1. Ag3Cu2Cl5 (C2/m, no. 12): DFT (LDA) computed energy band gap 0.6 eV
2. Ga5AlP2As4 (Pm), neutral As vacancy (site 2 of 4), 24-atom cell, from the pure elements: DFT (PBE) (remark: doubtful: it includes the strain energy of another functional's geometry) formation enthalpy 2.6 eV
3. ordered Hf0.75Ti0.25N (I4/mmm, no. 139): DFT (PBE) lattice parameter a 4.485 Å, unit cell dimension c 8.973 Å
4. face-centered cubic iridium, (111)-oriented surface, 6.7 Å slab: DFT (PBE) E_surf 2.3 J m-2
5. ordered BaZr0.5Ti0.5O3 (P4/mmm, no. 123): DFT (r2SCAN) cell volume per atom 14 A^3/atom
6. ordered Sb2S0.5Se2.5, atomically thin sheet: TPSS E_vac − E_VBM 5.4 eV
7. ZnSnO3 (zinc tin trioxide) (C2/m, no. 12), (001)-oriented surface, 12.0 Å slab: optB88-vdW E_vac − E_CBM 6.3 eV
8. ferroelectric lithium metatantalate (R3c, no. 161): HSEsol computed energy band gap 5.1 eV; vs experimental value: band gap = 4.8 eV
9. Y2CdP2Br2 (R3m), Se substituting for Br (3-fold site), 25% Se: DFT (r2SCAN) lattice parameter a 8.156 Å, unit cell dimension c 20.92 Å, avg. dopant–NN distance (3 neighbors) 2.856 Å, per-atom volume change ΔV/V_0 -2.492 %
10. Ti3Co3Ge2Si (P3, no. 143), As-on-Ge substitution (next to 3 Co and 6 Ti), 1 of 6 replaced: DFT (PBEsol) substitution energy E_sub -0.5 eV
11. 3R-tungsten disulphide, atomically thin sheet, 5-layer: hybrid DFT (HSE06) (remark: doubtful) E_vac − E_VBM 5.2 eV; vs experimental value: WS2 (R3m): ionisation energy = 5.74 eV (film, 1 layer)
12. NaBiS2 (sodium bismuth disulfide) (R-3m, no. 166), (11-20)-oriented surface, 8.0 Å slab: DFT (r2SCAN) (remark: doubtful: it includes the strain energy of another functional's geometry) E_surf 0.4 J m-2
13. PtCuAl3 (P3m1, no. 156), Co-on-Cu substitution, 1 of 6 replaced: DFT (r2SCAN) electronic density of states near the Fermi level (within about 0.4 eV) 0.189 states/eV per atom
14. CoPdNi (P3m1), (11-20) surface, 7.8 Å film: DFT (PBE) (remark: doubtful: it includes the strain energy of another functional's geometry) E_surf 1.7 J m-2
15. rhombohedral elemental bismuth (R-3m, no. 166): DFT (PBEsol) (remark: doubtful) electronic density of states near the Fermi level (within about 0.2 eV) 0.050 states/eV per atom
16. 21R-carborundum, B-on-C substitution (site 1 of 7), doped with 4.76% boron: RPBE (remark: doubtful) total spin magnetic moment of the cell 0.175 μ_B, maximum site-projected spin moment 0.037 μ_B